At the hybrid DFT (HSE06) level, HfMoO₄(TeO₃) (P-1, no. 2) shows a calculated smallest direct gap of 4.98 eV.
According to hybrid DFT (HSE06), Li₂MgHgSb₂ (P-4m2, no. 115) has a calculated smallest direct gap of 0.76 eV.
According to r2SCAN0, KTl2YCl6 (Fm-3m) has a calculated smallest direct gap of 6.07 eV, a calculated density of 3.70 g/cc and an energy relative to competing phases of 75 meV atom⁻¹.
At the HSE06+D3 level, W₂Br₃Cl₃ (P-62m, no. 189) shows a calculated smallest direct gap of 2.47 eV and a calculated density of 5.78 g/cc.
When CaZn(CO3)2 (minrecordite, R-3) is measured, the density is 3.45 g/cm³ (given as specific gravity). At the hybrid DFT (HSE06) level, CaZn(CO₃)₂ (P-4, no. 81) shows a calculated smallest direct gap of 5.90 eV, a calculated density of 2.60 g/cc and an energy relative to competing phases of 132 meV atom⁻¹.
At the hybrid DFT (HSE06) level, KScTe2 (R-3m) shows a calculated smallest direct gap of 2.25 eV.
At the hybrid DFT (HSE06) level, BaPo₂ (I4/mcm, no. 140) shows a calculated smallest direct gap of 1.39 eV.
According to hybrid DFT (HSE06), sodium peroxide (Na₂O₂) (Immm, no. 71) has a calculated smallest direct gap of 4.21 eV.
At the hybrid DFT (HSE06) level, BaLuF₅ (I4/mcm, no. 140) shows a calculated smallest direct gap of 8.67 eV.
At the hybrid DFT (HSE06) level, Na₂H₂F₃(HF₂) (Cm, no. 8) shows a calculated smallest direct gap of 9.14 eV, a calculated density of 2.02 g/cc and an energy relative to competing phases of 17 meV atom⁻¹.
Experiment gives ZrSnSe3 (Pnma) a band gap of 1.07 eV (orthorhombic needle-like phase, powder, diffuse reflectance). At the hybrid DFT (HSE06) level, ZrSnSe3 (Pnma) shows a calculated smallest direct gap of 1.19 eV and a calculated band gap with SOC of 1.17 eV.
According to DFT (PBE), NaInPo₂ (I-42d, no. 122) has a calculated smallest direct gap of 0.50 eV.